At the r2SCAN level, GaAl$_2$N$_3$ in Imm2, orthorhombic (ε$_{biax}$ = +2% in the (001) plane) shows a mean atomic volume of 11 Å^3/atom.
According to PBEsol, TiMoSi2C4 in P3m1 (at 4 GPa) has a mean atomic volume of 11 Å^3/atom.
At the SevenNet-l3i5+D3(BJ) (machine-learned potential) level, ZnGeTeO$_6$ in P312, trigonal shows a mean atomic volume of 11 Å^3/atom.
At the r²SCAN+D4 level, MgCd$_2$S$_3$ in P$\bar{3}$m1, trigonal (ε$_{biax}$ = -1% in the (0001) plane) shows a mean atomic volume of 19 Å^3/atom.
At the LDA level, Bi$_2$O$_3$ in R$\bar{3}$c, rhombohedral shows a mean atomic volume of 16 Å^3/atom. In experiments on Bi2O3 (P-421c), the volume is 16.88 Å³/atom (diffraction).
At the HSE06 level, Mg$_3$Zn$_3$SiO$_8$ in C2/m, monoclinic shows a mean atomic volume of 10 Å^3/atom.
At the optB88-vdW level, NbPtCu in P$\bar{6}$m2, hexagonal shows a mean atomic volume of 15 Å^3/atom.
At the r2SCAN level, ScCoFeGe2 in I-4m2 (-1.5% biaxial strain in the (001) plane) shows a mean atomic volume of 14 Å^3/atom.
At the HSEsol level, OsAlO$_4$ in P2$_1$/c, monoclinic (remark: doubtful) shows a mean atomic volume of 10 Å^3/atom.
At the r2SCAN level, Cu$_2$AlGaSTe$_3$ in P1, triclinic shows a mean atomic volume of 25 Å^3/atom.
At the r2SCAN level, GaB$_2$As$_3$ in P3m1, trigonal shows a mean atomic volume of 17 Å^3/atom.
At the optB86b-vdW level, ordered WS$_{1.25}$Se$_{0.75}$ in P3m1, trigonal (at a pressure of 0.5 GPa) shows a mean atomic volume of 19 Å^3/atom.